Computed values

TaTi3Mo5 (Cm) by DFT-r2SCAN -> computed band gap 0.00 eV
SrCaIr₃Rh (R3m) by OFR2 -> computed band gap 0.00 eV
Pd₂Ag₇ (P-31m) by MS1 -> computed band gap 0.00 eV
RhAg2Zn3 (P4/mmm) by HSE03 -> computed band gap 0.00 eV
Ga₆As₃P₂Sb (Cm) by DFT-HSE06 -> computed band gap 0.85 eV
(100)-oriented LaAg₂Si₂ surface (I4/mmm), 4.3 Å film by DFT-PBEsol -> computed band gap 0.00 eV
ZrRhAs (P-62m) by DFT-HSE06 -> computed band gap 0.00 eV
FrScSe2 (P63/mmc), (11-20) surface, 6.0 Å film by N12-SX -> computed band gap 2.14 eV
La3Pt2Ge4 (C2/m), (010) surface, 6.5 Å film by r2SCAN+D3(BJ)-ATM -> computed band gap 0.00 eV
Y₅Sc₃As₈ (R-3m) by DFT-HSE06 -> computed band gap 0.00 eV
B2 ScAl by HSE03 -> computed band gap 0.00 eV
Cd₄ZnSeTe₄ (I-4m2) by DFT-HSE06 -> computed band gap 1.47 eV
WVO₄ (P-42₁m) by DFT-HSE06 -> computed band gap 0.00 eV
(010)-oriented Bi₃TeSe₃ surface (P2₁/m), 4.0 Å film by HISS -> computed band gap 0.00 eV
AgCu (P4/nmm) by DFT-HSE06 -> computed band gap 0.00 eV
(010)-oriented Sc₆Cu₅Zn surface (Cmmm), 20.5 Å film by DFT-PBEsol -> computed band gap 0.00 eV
NaCd2InS4 (I-42m), (100) surface, 12.1 Å film by DFT-HSE06 -> computed band gap 2.28 eV
(010)-oriented Ni₃Sb₂As₂ surface (P2₁/c), 15.9 Å film by DFT-r2SCAN -> computed band gap 0.00 eV
(11-20)-oriented MgPbSnSe₃ surface (P3m1), 8.3 Å film by HSEsol -> computed band gap 1.87 eV
Ag₂ZnSiO₄ (I-4) by DFT-HSE06 -> computed band gap 2.09 eV
Zr₃Mn₃Ir₃Si₂Ge (Imm2) by mBJ -> computed band gap 0.99 eV
(010)-oriented Sn₆S₂SeTe₃ surface (C2/m), 12.9 Å film by HISS -> computed band gap 1.12 eV
RhPdO₂ (R-3m) by HISS -> computed band gap 0.00 eV; vs observed: band gap 0 eV (metallic, no gap)
Cs2Po5 (C2/m), (001) surface, 15.9 Å film by DFT-HSE06 -> computed band gap 0.45 eV
(100)-oriented MgYSn₂ surface (I4/mmm), 9.0 Å film by DFT-PBEsol -> computed band gap 0.00 eV
CdHg₂Se₂Te (Cmc2₁) by r2SCAN+D3(BJ)-ATM (remark: doubtful: the gap is so narrow that the bands may be crossed or inverted) -> computed band gap 0.04 eV
K2Pd3Te4 (Fmmm), (001) surface, 13.5 Å film by DFT-HSE06 -> computed band gap 0.98 eV
NbRh2Al, (110) film, about 8 Å thick, with Ga for the outermost Al by HISS -> computed band gap 0.00 eV
MnPt3Cu (Cmcm), (001) surface, 7.7 Å film by DFT-HSE06 (remark: not the ground state) -> computed band gap 0.00 eV
(100)-oriented Zn₂NI surface (Pnma), 9.5 Å film by DFT-HSE06 -> computed band gap 2.28 eV
Cu8Si3Ge (I4mm) by DFT-HSE06 -> computed band gap 0.00 eV
(110)-oriented LaOH surface (F-43m), 9.9 Å film by HSE12s -> computed band gap 4.17 eV